We ran PBEsol+D3(BJ) on rutile-type silicon dioxide (+2% strain along [110], no Poisson relaxation) and found that its energy relative to the unstrained cell is 6.028 meV/atom and its uniaxial stress, positive in tension is 11.94 GPa.
When Rb3AgCl4 (Pm-3m) is calculated with GGA-PBEsol, the mean electron mass is 0.39 m_e.
We ran optB88-vdW on WSi (P-6m2) and found that its density of states within about 0.2 eV of the Fermi level is 0.329 states/eV per atom and its mean Fermi velocity is 4.886 10⁵ m/s.
When NaCl-type strontium selenide (ε_[110] = -0.8%, uniaxial) is calculated with GGA-PBEsol, the Poisson's ratio (Hill average) is 0.237, the longitudinal speed of sound in a polycrystal is 4.279 km/s, the transverse speed of sound in a polycrystal is 2.512 km/s and the elastic Debye temperature is 267.9 K.
When cubic BaF2 (Fm-3m) is calculated with LDA (VWN), the hole mass (harmonic mean over directions) is 3.466 m_e.
When GeC (germanium carbide) (R-3m) (+2.4% (0001) biaxial strain) is calculated with GGA-PBEsol, the strain normal to the (0001) plane is -0.394 %.
When Al (aluminum) (I4/mmm) is calculated with rSCAN, the volume is 16 Å³/atom. Experimentally, Al (Fm-3m) has a volume of 16.60 Å³/atom (diffraction).
When CuAu-ordered Ga2PAs (P-4m2) is calculated with GW (G₀W₀@PBE), the theoretical band gap is 1.6 eV. Experiment gives Ga2PAs (alloy, F-43m) a band gap of 2.0 eV (300 K).
When rock-salt calcium sulphide (Fm-3m) is calculated with GGA-PBE (remark: without LO-TO splitting), the top optical phonon is 215 cm-1. Experiment gives it a highest zone-centre phonon of 229 cm⁻¹ (single crystal, infrared reflection).
When rutile SnO2 (P42/mnm) (at 6 GPa) is calculated with GGA-PBEsol, the mean electron mass is 0.19 m_e. In the lab, SnO2 (P42/mnm) at ambient pressure shows an electron mass of 0.3 m_e (density-of-states).
When rutile germania (P42/mnm) (+1% (001) biaxial strain) is calculated with GW (G₀W₀@PBE), the theoretical band gap is 3.6 eV. Experiment gives unstrained GeO2 (rutile, P42/mnm) a band gap of 4.68 eV (10 K, optical absorption).
We ran GGA-PBEsol on CrB-type vanadium monoboride and found that its density is 5.792 g/cm³, its mean distance to the nearest neighbour is 1.998 Å, its lattice constant a is 3.014 Å, its lattice constant b is 7.971 Å, its lattice constant c is 2.948 Å and its mean distance from the V site to its 7 nearest neighbours is 2.239 Å. In the lab, it shows a density of 5.6 g/cm³ (specific gravity) and a = 3.062, b = 8.05, c = 2.973 Å (295 K, diffraction, on the paper's own axes).